First-principles data

formula; space group; case; theory; remark; result; experimental value
SnSi4; I-4m2; on the lattice of GeSi4; PBEsol; -; density of states within about 0.2 eV of the Fermi level 0.044 states/eV per atom; -
GeTa4C4Sn; I-4, no. 82; -; HSE06; -; density of states within about 0.2 eV of the Fermi level 0.385 states/eV per atom; -
cobalt nickel silicide Co3Ni2Si5; C2/m, no. 12; -; r²SCAN; -; density of states within about 0.2 eV of the Fermi level 0.442 states/eV per atom; -
MoTiS2Se2; P-6m2; -; optB88-vdW; -; density of states within about 0.2 eV of the Fermi level 0.380 states/eV per atom; -
KGaOSe; Pmm2, no. 25; -; PBEsol; -; "density of states within about 0.2 eV of the Fermi level 0.208 states/eV per atom; mean Fermi velocity 3.885 10⁵ m/s"; -
In4N2PSb; Amm2, no. 38; -; TM; -; density of states within about 0.2 eV of the Fermi level 0.161 states/eV per atom; -
tantalum niobium carbide Ta3Nb2C5; Immm, no. 71; -; PBEsol; -; "density of states within about 0.2 eV of the Fermi level 0.328 states/eV per atom; shear modulus (Hill average) 225.4 GPa; Young's modulus (Hill average) 552.5 GPa; Poisson's ratio (Hill average) 0.226; longitudinal speed of sound in a polycrystal 7.299 km/s; transverse speed of sound in a polycrystal 4.345 km/s"; -
Co5Ni3 intermetallic; Cmmm, no. 65; [100] axis strained uniaxially by +1.5%; PBEsol+SOC; -; "density of states within about 0.2 eV of the Fermi level 1.137 states/eV per atom; largest spin moment on one atom 1.685 μB; largest orbital moment on one atom, in size 0.080 μB"; -
Hf2Mn3Ga; R-3m; at 5 GPa; r2SCAN-L; -; density of states within about 0.2 eV of the Fermi level 0.873 states/eV per atom; -
lanthanum copper germanide LaCuGe; P-6m2, no. 187; -; HSE06; -; "density of states within about 0.2 eV of the Fermi level 0.422 states/eV per atom; mean Fermi velocity 2.800 10⁵ m/s"; -
Nb2SiC; P63/mmc, no. 194; -; OFR2; -; density of states within about 0.2 eV of the Fermi level 0.343 states/eV per atom; -
6R-TaSe2; R3m; +1% biaxial strain in the (0001) plane, other dimensions held; HSEsol; -; density of states within about 0.2 eV of the Fermi level 0.496 states/eV per atom; -
Rh2CuGe; Fm-3m; -; PBEsol; -; "density of states within about 0.2 eV of the Fermi level 0.396 states/eV per atom; mean Fermi velocity 5.131 10⁵ m/s; shear modulus (Hill average) 76.16 GPa; Young's modulus (Hill average) 205.6 GPa; elastic constant C11 303.9 GPa; elastic constant C12 189.8 GPa"; -
SrPd3Au2 intermetallic; P6/mmm, no. 191; -; r²SCAN; -; density of states within about 0.2 eV of the Fermi level 0.499 states/eV per atom; -
PtAlIn intermetallic; P4/nmm, no. 129; [100] axis strained uniaxially by +1.5%; SCAN; -; density of states within about 0.2 eV of the Fermi level 0.380 states/eV per atom; -
SnSi2; P6/mmm; -; optB86b-vdW; -; "density of states within about 0.2 eV of the Fermi level 0.577 states/eV per atom; mean Fermi velocity 10.47 10⁵ m/s; energy relative to the C2/m structure 105.0 meV/atom"; -
cobalt palladium indium antimonide CoPdInSb; Pmn21, no. 31; -; LDA; -; density of states within about 0.2 eV of the Fermi level 0.520 states/eV per atom; -
chromium vanadium phosphide CrV3P4; Pm, no. 6; -; HSE06; -; density of states within about 0.2 eV of the Fermi level 0.367 states/eV per atom; -
Au4Ni2Li3 intermetallic; C2/m, no. 12; -; PBEsol; -; density of states within about 0.2 eV of the Fermi level 0.475 states/eV per atom; -
Mg5Zn; Amm2; +3% biaxial strain in the (100) plane, other dimensions held; HISS; -; "density of states within about 0.2 eV of the Fermi level 0.316 states/eV per atom; energy relative to the unstrained cell 11.20 meV/atom; mean in-plane stress, positive in tension 2.566 GPa"; -
barium manganese arsenide BaMn2As2; I4/mmm, no. 139; biaxial ε∥ = -1%, (100) plane; PBEsol; -; "density of states within about 0.2 eV of the Fermi level 0.238 states/eV per atom; largest spin moment on one atom 3.164 μB; energy relative to the unstrained cell 1.619 meV/atom; mean in-plane stress, positive in tension -1.163 GPa"; unstrained BaMn2As2 (ThCr2Si2 type, I4/mmm): ordered moment 3.9 μB (for Mn)
BaCdZn2 intermetallic; R3m, no. 160; -; LDA; -; "density of states within about 0.2 eV of the Fermi level 0.743 states/eV per atom; mean Fermi velocity 4.249 10⁵ m/s"; -
Sc4IrPt2Zn intermetallic; R-3m, no. 166; -; r²SCAN; -; density of states within about 0.2 eV of the Fermi level 0.490 states/eV per atom; -
niobium silicide Nb3Si2; P4/mbm, no. 127; biaxial ε∥ = -1%, (110) plane; PBEsol; -; "density of states within about 0.2 eV of the Fermi level 0.701 states/eV per atom; energy relative to the unstrained cell 4.249 meV/atom; mean in-plane stress, positive in tension -4.033 GPa"; -
AlSn intermetallic; P-6m2, no. 187; using the InSn cell parameters; LDA; -; density of states within about 0.2 eV of the Fermi level 0.602 states/eV per atom; -
LaHgGa2Al4 intermetallic; P4/mmm, no. 123; -; HSE12s; -; density of states within about 0.2 eV of the Fermi level 0.253 states/eV per atom; -
zirconium tantalum niobium germanide Zr2TaNbGe2; Immm, no. 71; biaxial ε∥ = +2.4%, (001) plane; PBEsol; doubtful: the average over energy may be far from the value at the Fermi level itself, and can even change the other way; density of states within about 0.2 eV of the Fermi level 0.512 states/eV per atom; -
gadolinium bismuth oxide Gd2BiO2; I4/mmm, no. 139; biaxial ε∥ = -1%, (001) plane; HSE12s; -; "density of states within about 0.2 eV of the Fermi level 0.105 states/eV per atom; spin polarisation near the Fermi level -1.61 %; largest spin moment on one atom 6.953 μB; energy relative to the unstrained cell 2.381 meV/atom; mean in-plane stress, positive in tension -1.885 GPa"; -
Hf3NbCN3; Amm2, no. 38; biaxial ε∥ = -1.5%, (001) plane; r²SCAN; -; "density of states within about 0.2 eV of the Fermi level 0.279 states/eV per atom; mean in-plane stress, positive in tension -10.97 GPa"; -
SrPd2Pb2 intermetallic; P4/nmm, no. 129; -; SCAN+rVV10; -; density of states within about 0.2 eV of the Fermi level 0.511 states/eV per atom; -
MnCo5Al4 intermetallic; P4/mmm, no. 123; under 5 GPa; r²SCAN; -; "density of states within about 0.2 eV of the Fermi level 0.328 states/eV per atom; spin polarisation near the Fermi level 50.37 %; largest spin moment on one atom 3.035 μB"; -
TiIr; P4/mmm; -; N12; -; "density of states within about 0.2 eV of the Fermi level 1.028 states/eV per atom; mean Fermi velocity 4.122 10⁵ m/s"; -